Simulation summary

At the GAM level, TaTiCo6 in I4mm (remark: doubtful) shows a net magnetic moment of 0.68 μB/atom. At the PET-OMat-S+D3(BJ) (machine-learned potential) level, LaF3 in P63/m shows a bulk modulus of 50 GPa. Measurements on LaF3 (phase not stated) find a bulk modulus of 160.5 GPa (high-pressure phase). At the PET-OMat-S (machine-learned potential) level, VCu2 in Immm shows an elastic Debye temperature of 380.3 K. At the PBEsol+D3(BJ) level, KGaPbS4 in I-4 (remark: without LO-TO splitting) shows a highest zone-center phonon frequency of 347 cm-1. According to r2SCAN meta-GGA, ZrTa2C in Cmmm has a volume of 16.3 Å³/atom. At the HISS+SOC level, Zr3Ti3Sn2Ga in P-62m shows a calculated band gap of 0.00 eV. At the DFT-LDA level, NaLiZnO2 in P3m1 (ε = -3.6% along [0001], all other strain components zero) shows a calculated band gap of 1.98 eV. According to PET-OMat-S (machine-learned potential), Os5Ir in Amm2 has a lowest optical phonon at the zone centre (negative if imaginary) of 95.42 cm⁻¹. At the r²SCAN+D3(BJ) level, C18H8B2N4O4 in P-1 shows a lattice constant b of 5.922 Å, a lattice constant c of 12.54 Å, a density of 1.523 g/cm³, a mean distance to the nearest neighbour of 1.195 Å, a shortest distance from H to its first shell of neighbours of 1.079 Å and a longest distance from H to its first shell of neighbours of 1.082 Å. When it is measured, a = 5.962, b = 6.024, c = 12.686 Å (single crystal, 173 K, single-crystal X-ray diffraction, on the paper's own axes). At the r2SCAN meta-GGA level, Cs4RhO4 in C2/m shows a density of 5.228 g/cm³, a mean distance to the nearest neighbour of 2.386 Å, a lattice constant a of 10.38 Å, a lattice constant b of 6.734 Å, a lattice constant c of 6.684 Å and a β of the conventional cell of 108.3 °. At the PET-OMat-S (machine-learned potential) level, B5P2Bi2Sb in R3m (-3.6% biaxial strain in the (11-20) plane) shows a volume of 15.8 Å³/atom. According to OFR2, BaSn2 in P6/mmm has a volume of 34.4 Å³/atom. Measurements on BaSn2 (P-3m1) find a volume of 34.65 Å³/atom (293 K, diffraction). According to PET-OMAD-S (machine-learned potential), AuSbS in C2/m has a formation energy of -0.09 eV/atom. According to PET-OMat-S (machine-learned potential), SrCuTiH6 in F-43m has a formation energy of -0.06 eV/atom. At the HSE06+D3(BJ) level, C18H16N4O2 in P-1 (at 2 GPa) shows a calculated smallest direct gap of 2.390 eV. According to r2SCAN meta-GGA, L12 TaCo3 in Pm-3m (+3% uniaxial strain along [111], other dimensions held) (remark: doubtful) has an energy relative to the unstrained cell of 15.76 meV/atom. According to PET-OMat-S (machine-learned potential), Ir3Al3Si in R-3m has a bulk modulus of 187 GPa. At the r2SCAN meta-GGA level, Ca2YTe3 in P-3m1 shows a density of 4.913 g/cm³, a mean distance to the nearest neighbour of 3.134 Å, a lattice constant a of 4.429 Å, a lattice constant c of 10.98 Å and a mean distance from the Te site to its 6 nearest neighbours of 3.145 Å. At the GLLB-SC level, InVO4 in I41/a ([100]–[001] shear strain: +4.5%) (remark: doubtful) shows a hole mass (harmonic mean over directions) of 2.170 m_e. According to DFT-LDA, CoPtNiSi3 in Pmm2 (-1% biaxial strain in the (100) plane) has a density of states within about 0.2 eV of the Fermi level of 0.555 states/eV per atom. At the GGA-PBEsol level, MgCd2Hg2Se5 in I-4m2 (under biaxial strain of +1.6% in the (001) plane) shows a volume of 28.3 Å³/atom. According to PBEsol+D3(BJ), CsHgN3O6 in R3 has a mean electron effective mass of 0.35 m_e. According to r2SCAN meta-GGA, In2Al3AsSb4 in R3m (at the lattice parameters of In2Ga3AsSb4) has a calculated smallest direct gap of 0.300 eV. According to r2SCAN meta-GGA, Al7PAs6 in R3m (under biaxial strain of +1% in the (0001) plane) has a hole mass (harmonic mean over directions) of 0.313 m_e, an energy relative to the unstrained cell of 2.246 meV/atom and a mean in-plane stress, positive in tension of 1.652 GPa. According to MACE-MPA-0 (machine-learned potential), MgCo2Pb in P4/mmm has a lowest optical phonon at the zone centre (negative if imaginary) of 99.81 cm⁻¹. At the SevenNet-l3i5 (machine-learned potential) level, Al6NP4As in P3m1 shows a volume of 19.4 Å³/atom. At the PET-OMat-S (machine-learned potential) level, LuFeZn4 in F-43m shows a bulk modulus of 90 GPa. At the HSE06 hybrid DFT level, MnCo3Pd2Ni2 in P-4m2 (remark: doubtful: it includes the strain energy of another functional's geometry) shows a formation energy of -0.20 eV/atom. At the r2SCAN meta-GGA level, Mg2TiHg in P4/mmm shows a lattice constant a of 4.191 Å, a lattice constant c of 4.347 Å, a density of 6.460 g/cm³ and a mean distance to the nearest neighbour of 2.964 Å. According to WC, SrCaZr2O6 in P4/mmm (remark: doubtful) has a hole mass (harmonic mean over directions) of 1.275 m_e. At the GGA-PBEsol level, Pu4BiAs3 in Pm-3m shows a volume of 25.9 Å³/atom. According to r2SCAN meta-GGA, Hf2MoSe3Te3 in P3m1 (remark: doubtful: it includes the strain energy of another functional's geometry) has a formation energy of -0.88 eV/atom.